DFT results

formula; symmetry; case; theory; remark; result; experiment
GeSi5; P3m1; -2.4% uniaxial strain along [11-20]; PET-MAD-S 1.6 (machine-learned potential); -; average volume per atom 20.3 Å^3/atom; -
chromium hexafluoride (CrF6); R-3; +0.75% biaxial strain in the (11-20) plane; r2SCAN+rVV10; -; "calculated density 3.331 g cm⁻³; mean nearest-neighbour distance 1.739 Å; shortest center-to-vertex distance in the Cr coordination polyhedron 1.739 Å; d_max from Cr to its first coordination shell 1.739 Å; ε⊥ (normal to the (11-20) plane) -0.362 %"; -
VAu; P2_1/m; -; r²SCAN; doubtful; "DOS within ~0.2 eV of EF 0.770 states/eV per atom; mean carrier speed at the Fermi energy 3.257 10⁵ m/s"; -
PtPdSi2; Fm-3m; -; PBEsol+DMFT; -; calculated band gap 0.00 eV; -
Y3Sc3RhPbSi; P-6; -; HSE; doubtful: the average over energy may be far from the value at the Fermi level itself, and can even change the other way; DOS within ~0.2 eV of EF 0.650 states/eV per atom; -
beta-strontium disilicide; -; -; HSEsol; -; calculated band gap 0.00 eV; SrSi2 (P4332): band gap = 0.04 eV (polycrystal, electrical transport)
rhombohedral double perovskite Ba2BiTaO6; -; -; HSE; -; calculated band gap 3.56 eV; Ba2BiTaO6 (R-3): band gap = 3.2 eV (film, 40 nm, optical absorption)
Cs2CdSi; Cmcm; -; GGA-PBEsol; without LO-TO splitting; highest phonon wavenumber at q = 0 (without LO–TO splitting) 294 cm-1; -
Sr2Bi2O7; C2/m; on the lattice of Ba2Bi2O7; HSE; -; "calculated Eg^dir 2.383 eV; median optical excitation energy 7.001 eV"; -
YFeGa; P4/nmm; -1% biaxial strain in the (110) plane; r²SCAN; -; average volume per atom 18.5 Å^3/atom; -
B2AsBi; R3m; -; RPA@r2SCAN; -; formation enthalpy 0.39 eV/atom; -
RhSn2; I4/mcm; +2% biaxial strain in the (110) plane; HSE; -; calculated band gap 0.00 eV; unstrained RhSn2 (C16, I4/mcm): band gap = 0 eV (a metal, no gap)
CuPtCo2O4; P2/c; at 4 GPa; r²SCAN; doubtful: two programs disagree under PBEsol; DOS within ~0.4 eV of EF 0.254 states/eV per atom; -
reidite (zirconium silicate); -; at 4 GPa; HSE; -; ΔV/V0 -1.548 %; -
Ge9C; I-4; -; GFN1-xTB (tight binding); -; "modulus of rigidity (Hill average) 40.42 GPa; E_VRH 103.8 GPa; single-crystal elastic constant C11 127.7 GPa; single-crystal elastic constant C12 51.95 GPa; single-crystal elastic constant C13 59.39 GPa; single-crystal elastic constant C33 124.0 GPa"; -
GeGa2Se4; -; 2D form; r2SCAN+rVV10; -; DOS within ~0.2 eV of EF 0.199 states/eV per atom; -
HgCdSeTe; P-4m2; Pmm2 order with 33% unlike pairs; PBE0-1/3; doubtful: it includes the strain energy of another functional's geometry; energy relative to the ordered P-4m2 structure -0.004 meV atom⁻¹; -
MoWCo3; Cc; -; BLYP; -; DOS within ~0.2 eV of EF 0.962 states/eV per atom; -
Ca2TeF2; P-3m1; -1.5% biaxial strain in the (11-20) plane; DD-r2SCANH; -; calculated band gap 3.30 eV; -
Li4CuBr5; R3m; +1% uniaxial strain along [11-20]; r²SCAN; -; electron effective mass m* 0.38 m_0; -
CaBi2TiO6; R3; -; QSGW; -; "lowest photon energy hν with α ≥ 10 μm⁻¹ 4.839 eV; 589 nm reflectivity 15.38 %; n at 589 nm 2.291; imaginary refractive index (589 nm) 0.000; n at 193 nm 2.896; imaginary refractive index (193 nm) 1.523"; -
KYHfTiO6; F-43m; -; mBJ; -; hole conductivity effective mass (directional harmonic mean) 1.367 m_0; -
AgZnBi; C2/m; -; r2SCAN+SOC; -; DOS within ~0.2 eV of EF 0.274 states/eV per atom; -
Ag4Sn; C2/m; +3.6% biaxial strain in the (100) plane; optB88-vdW; -; DOS within ~0.2 eV of EF 0.267 states/eV per atom; -
rhombohedral graphite (carbon); R-3m; at 2 GPa; GFN1-xTB (tight binding); -; average volume per atom 8.1 Å^3/atom; C (R-3m) at ambient pressure: volume = 8.74 Å³/atom (diffraction)
RhSnTe; P21/c; +3% biaxial strain in the (010) plane, other dimensions held; HSE; -; "mean nearest-neighbour distance 2.656 Å; shortest center-to-vertex distance in the Te coordination polyhedron 2.714 Å; d_max from Te to its first coordination shell 3.003 Å"; -
Pb4CdS3Se2; R3m; -; SevenNet-l3i5 (machine-learned potential); -; average volume per atom 26.9 Å^3/atom; -
Mg4Sn3GeP8; P1; -; r²SCAN; -; hole conductivity effective mass (directional harmonic mean) 0.398 m_0; -
Ge3Sn4C3; R3m; at 10 GPa; r²SCAN; -; DOS within ~0.2 eV of EF 0.246 states/eV per atom; -
iridium (Ir); -; -3% biaxial strain in the (110) plane; r²SCAN; -; "calculated density 23.24 g cm⁻³; mean nearest-neighbour distance 2.642 Å; shortest center-to-vertex distance in the Ir coordination polyhedron 2.642 Å; d_max from Ir to its first coordination shell 2.782 Å; ε⊥ (normal to the (110) plane) 2.121 %"; unstrained Ir (cubic, Fm-3m): density = 22.5 g/cm³
CoVO4; Cmmm; -; GGA-PBEsol; -; average volume per atom 9.0 Å^3/atom; -
Cd4SSeTe2; P-4m2; -; LMBJ; -; electron effective mass m* 0.17 m_0; -